DFT results

formula	space group	system	measured	functional	volume [Å³/atom]
ordered Cs₁.₅Rb₀.₅Te	P4̄m2, tetragonal	(001)-plane biaxial strain: -1.5%	-	DFT-r2SCAN	57.2
Rh2Ge	P-62m	-	Rh2Ge (Pnma): volume 13.73 Å³/atom (diffraction)	OFR2	14.2